DFT (PBEsol) run on monoclinic ordered YTa0.5Nb0.5O4 in C2, no. 5 finished: average volume per atom = 12 Å³ per atom
PET-MAD-S 1.6 (machine-learned potential) run on φ-AgIn2 in I4/mcm, no. 140 finished: average volume per atom = 23 Å³ per atom [experiment: volume 22.17 Å³/atom (diffraction)]
r2SCAN meta-GGA run on elpasolite Rb2KCrF6 finished: average volume per atom = 17 Å³ per atom [experiment: volume 17.14 Å³/atom (diffraction)]
PET-OMat-S (machine-learned potential) run on orthorhombic Zr3NbTi4Si8 in Pmm2, no. 25 finished: average volume per atom = 16 Å³ per atom
MACE-MPA-0 (machine-learned potential) run on orthorhombic Al2B4PN5 in C222, no. 21 finished: average volume per atom = 8 Å³ per atom
PET-MAD-S 1.6 (machine-learned potential) run on Heusler ScCu2In in Fm-3m finished: average volume per atom = 16 Å³ per atom [experiment: volume 16.09 Å³/atom (diffraction)]
PET-OMat-S+D3(BJ) (machine-learned potential) run on rhombohedral Co4SbAs3S4 in R3, no. 146 finished: average volume per atom = 15 Å³ per atom
DFT-LDA run on tetragonal MnFeTe2 in P-4m2, no. 115 finished: average volume per atom = 21 Å³ per atom
DFT (PBE) run on tetragonal germanium(IV) oxide finished: average volume per atom = 10 Å³ per atom [experiment: volume 9.23 Å³/atom (diffraction)]
MACE-MPA-0 (machine-learned potential) run on orthorhombic Sc3Hf3FeTe2 in Amm2, no. 38 finished: average volume per atom = 21 Å³ per atom
SevenNet-0 (machine-learned potential) run on tetragonal Ba2ZrPbO6 in P4/mmm, no. 123 finished: average volume per atom = 16 Å³ per atom
DFT (PBEsol) run on tetragonal ordered CdS0.4Se0.4Te0.2 in I-4m2, no. 119 finished: average volume per atom = 28 Å³ per atom